| formula | space group | system | functional | result |
|---|---|---|---|---|
| YbGeF6 | R-3 | - | HSE06 hybrid DFT | theoretical Eg (direct) 1.55 eV |
| monoclinic Cu2CdGeTeSe3 | Cm | - | HSE06 with spin-orbit coupling | theoretical band gap 0.67 eV |
| tetragonal V2Ga5 | P4/mbm | - | r2SCAN meta-GGA | maximum on-site magnetic moment 1.74 Bohr magnetons; Js 0.00 T; spin polarization ratio at the Fermi energy (absolute value) 0.00 %; ferromagnetic stabilization energy relative to the lowest competing magnetic order -125 meV per magnetic atom |
| monoclinic Y5Ni2 | C2/c | - | r2SCAN meta-GGA | shear modulus of elasticity 18 GPa; Young's modulus 48 GPa |
| RbMg4AlV4Si16O48 | P-1 | - | r2SCAN meta-GGA | E_f -2.91 eV atom⁻¹ |
| takedaite (tricalcium borate) | - | - | PBEsol ΔSCF, scaled to measurement | estimated energy of the first Ce³⁺ 4f–5d absorption band 3.41 eV |
| G-phase Sc6Ni16Ge7(110) surface | - | - | r2SCAN meta-GGA | surface formation energy 1.76 J/m2 |
| Mg31SnO32 | Pm-3m | - | HSE06 hybrid DFT | theoretical fundamental gap including spin–orbit effects 3.13 eV |
| triclinic Ti5WPt7Ge5Sb2 | P1 | - | r2SCAN meta-GGA | shear modulus of elasticity 57 GPa; Young's modulus 151 GPa |
| orthorhombic Ta3W3Re2C5N3 | Pmm2 | - | r2SCAN meta-GGA | E_f -0.52 eV atom⁻¹ |
| Li4Ba3Cu2Ge2SiS12 | C2 | - | r2SCAN meta-GGA | shear modulus of elasticity 28 GPa; Young's modulus 69 GPa |
| BaCaMgP2 | Cmc21 | start: r²SCAN, carriers: electrons | G0W0 from r²SCAN, with spin-orbit coupling where it matters, averaged at 300 K, over all directions | average electron effective mass me* from G0W0 0.42 m₀ |
| GeAs4Se8 | F-43m | - | r²SCAN+rVV10 | V/N 25.4 Å3/atom |
| monoclinic Tl2InCr2NbSe8 | C2/m | - | r2SCAN meta-GGA | magnetic moment 0.00 Bohr magnetons per atom |
| Th2TiO6 | C2/c | - | r2SCAN meta-GGA | E_f -3.81 eV atom⁻¹ |
| monoclinic Ge3SiO8 | P21/c | - | HSEsol | V/N 8.7 Å3/atom |